We ran DFT (r2SCAN) on MgAl2GeO6 [R-3] and found that its formation energy is -2.8 eV per atom.

When Mo10P7 [P-6, no. 174] (no spin) is calculated with r²SCAN+rVV10, the formation energy is -0.6 eV per atom.

We ran DFT (r2SCAN) on Na3K2B3 [I4/mmm, no. 139] and found that its formation energy is 0.0 eV per atom.

We ran r²SCAN+rVV10 on AlCsTe2 [C2/c, no. 15] and found that its formation energy is -1.0 eV per atom.

When Cu12GeV4S16 [R3m, no. 160] is calculated with DFT (r2SCAN), the formation energy is -0.6 eV per atom.

When Sm2MgS4 [Fd-3m] is calculated with DFT (r2SCAN), the formation energy is -2.1 eV per atom.

We ran DFT (r2SCAN) on MoTaO [C2, no. 5] and found that its formation energy is -1.4 eV per atom.

When V3Nb2Ge [R-3m, no. 166] is calculated with DFT (r2SCAN), the formation energy is -0.3 eV per atom.

When VF3 (R-3c) is measured, the formation enthalpy is -1263 kJ/mol (quoted experimental enthalpy). When VF3 [R-3c] is calculated with r²SCAN+U, the formation energy is -3.2 eV per atom.

When SnZnAg2S3 [Cc, no. 9] is calculated with r²SCAN+rVV10, the formation energy is -0.5 eV per atom.

When Ge3Se7 [C2] is calculated with r²SCAN+rVV10, the formation energy is -0.3 eV per atom.

We ran r²SCAN+U+rVV10 on Mo3Ni2Cl14 [P1, no. 1] and found that its formation energy is -1.2 eV per atom.

When B14C [P1, no. 1] is calculated with SCAN, the formation energy is 0.0 eV per atom.

When TaGa2O3 [P4/nmm, no. 129] is calculated with DFT (r2SCAN), the formation energy is -1.8 eV per atom.

We ran r²SCAN+rVV10 on HgMnTe [P4/nmm] and found that its formation energy is -0.3 eV per atom.

When CuPt4Sb3 [R-3m, no. 166] is calculated with r²SCAN+rVV10, the formation energy is -0.3 eV per atom.

When Bi2CaO6 [P4_2/mnm, no. 136] is calculated with DFT (r2SCAN), the formation energy is -1.5 eV per atom.

When ZnCr2C [P6_3/mmc, no. 194] is calculated with DFT (r2SCAN), the formation energy is 0.0 eV per atom.

When Mg2LaAsS5 [P-1, no. 2] is calculated with r²SCAN+rVV10, the formation energy is -1.5 eV per atom.

When SnBaSb2S6 [P-1, no. 2] is calculated with DFT (r2SCAN), the formation energy is -0.8 eV per atom.

When PdRuFe2 [Fm-3m, no. 225] is calculated with DFT (r2SCAN), the formation energy is 0.0 eV per atom.

We ran r²SCANh on Ta4PbO11 [P2/c, no. 13] and found that its formation energy is -2.9 eV per atom.

We ran r²SCAN+rVV10 on Ni3Hf3As4 [I-43d, no. 220] and found that its formation energy is -0.9 eV per atom.

When CuSrAsF7 [Pc, no. 7] is calculated with DFT (r2SCAN), the formation energy is -2.7 eV per atom.

We ran DFT (r2SCAN) on Zn3Ag2O4 [P1, no. 1] and found that its formation energy is -1.1 eV per atom.

We ran r²SCAN+U on MoSnO4 [Pmn2_1, no. 31] and found that its formation energy is -2.0 eV per atom.

We ran r²SCAN+U on VRu2O5 [P2_1/c, no. 14] and found that its formation energy is -1.6 eV per atom.

We ran DFT (r2SCAN) on GaTlO3 [P6_3/mmc, no. 194] and found that its formation energy is -1.4 eV per atom.

We ran DFT (r2SCAN) on ZnAgCoMoVSi [P1, no. 1] and found that its formation energy is -0.2 eV per atom.

When MoSnBaO6 [Pc, no. 7] is calculated with DFT (r2SCAN), the formation energy is -2.4 eV per atom.

We ran DFT (r2SCAN) on Ag3Ge2 [Pmma, no. 51] and found that its formation energy is 0.1 eV per atom.

When ZrSe4 [P21/m] is calculated with r²SCAN+rVV10, the formation energy is -0.9 eV per atom.